First-principles data

Cd3ZnTe3Se (space group R3m, rhombohedral); PBE; density 5.455 g/cm³; mean distance to the nearest neighbour 2.667 Å; lattice constant a 9.076 Å; lattice constant c 11.07 Å; mean distance from Te to its 4 nearest neighbours 2.811 Å; mean distance from Se to its 4 nearest neighbours 2.678 Å
(100)-oriented NiFe surface (space group C2/m, monoclinic), thickness t = 8.2 Å; LDA; density of states within about 0.2 eV of the Fermi level 1.099 states/eV per atom; spin polarisation near the Fermi level -70.07 %; largest spin moment on one atom 2.971 μB
(100)-oriented Ni2GaSb surface (space group Pmn2_1, orthorhombic), thickness t = 5.5 Å; PBE; density of states within about 0.2 eV of the Fermi level 0.663 states/eV per atom
(0001)-oriented AuAg3 surface (space group P6_3/mmc, hexagonal), thickness t = 11.8 Å; PBEsol (remark: doubtful); density of states within about 0.2 eV of the Fermi level 0.378 states/eV per atom
(11-20)-oriented lanthanum oxyselenide surface (space group P-3m1, trigonal), thickness t = 4.0 Å; PBE; calculated smallest direct gap 2.692 eV
InGa2As2Sb (space group P3m1), (11-20) surface, 8.5 Å film; HSE06+D3(BJ); ionization energy 5.17 eV
Ba4HgCdSn2 (space group R-3m), (10-10) surface, 6.9 Å film; PBE; surface energy 0.49 J/m2
MnNiO2 (space group P4/mmm), (110) surface, 8.7 Å film; PET-OMat-S (machine-learned potential) (remark: not the ground state); surface energy 0.61 J/m2
rock-salt PbSe (space group Fm-3m); r²SCAN; bulk modulus 51 GPa; vs measured: bulk modulus = 54.1 GPa
TaZrCN (space group P4/mmm, tetragonal), sulfur incorporated on the nitrogen sublattice (S_N), 1-in-8 replacement; PBEsol; density of states within about 0.4 eV of the Fermi level 0.324 states/eV per atom
chalcopyrite-type zinc germanium phosphide; optB86b-vdW+U; volume 20.1 Å³/atom; vs measured: volume = 20.05 Å³/atom (diffraction)
antiperovskite Na3OCl, neutral chlorine vacancy defect (Vac_Cl), 40-site supercell; PBEsol (remark: doubtful: the moment doesn't fit the electron count, so bands are partly filled on this k-mesh); net spin moment of the cell 0.750 μB; largest spin moment on one atom 0.010 μB
(11-20)-oriented AuCd surface (space group R-3m, rhombohedral), thickness t = 7.5 Å; optB88-vdW; work function 4.60 eV
Pb2CdS2Se (space group P-3m1, trigonal), neutral selenium vacancy defect (Vac_Se), 24-atom supercell, referenced to the pure elements; PBE (remark: doubtful: it includes the strain energy of another functional's geometry); defect formation energy 1.70 eV
2H-gallium(II) sulfide, ultrathin sheet, 3-layer-thick film; PET-MAD-S 1.6+D3(BJ) (machine-learned potential); cleavage energy 0.31 J/m2
La2NiSi3 (space group P-6m2, hexagonal), neutral lanthanum self-interstitial (La_i), 24-site supercell; LDA; density of states within about 0.4 eV of the Fermi level 0.601 states/eV per atom
(110)-oriented cubic rubidium selenide surface, thickness t = 17.2 Å; MACE-MPA-0 (machine-learned potential); surface energy 0.20 J/m2
(11-20)-oriented SnGeSb2 surface (space group R3m, rhombohedral), thickness t = 7.3 Å; LDA (remark: doubtful); density of states within about 0.2 eV of the Fermi level 0.324 states/eV per atom
Y3ScSi6N8O6 (space group Cm); MACE-MPA-0 (machine-learned potential); volume 11.8 Å³/atom
(100)-oriented titanium monosilicide surface (space group Cmmm, orthorhombic), thickness t = 3.6 Å; LDA (remark: doubtful); density of states within about 0.2 eV of the Fermi level 1.003 states/eV per atom
Ti2Mo2TeSe7, ultrathin sheet; PBE (remark: doubtful); electron affinity 5.31 eV
Pd6Ge2Si (space group P-6, hexagonal); PBEsol; density of states within about 0.4 eV of the Fermi level 0.218 states/eV per atom
(11-20)-oriented In2AlAs3 surface (space group P3m1, trigonal), thickness t = 8.5 Å; r²SCAN; ionization energy 5.33 eV
Ti2CO (space group R-3m, rhombohedral); PBE; calculated band gap 0.00 eV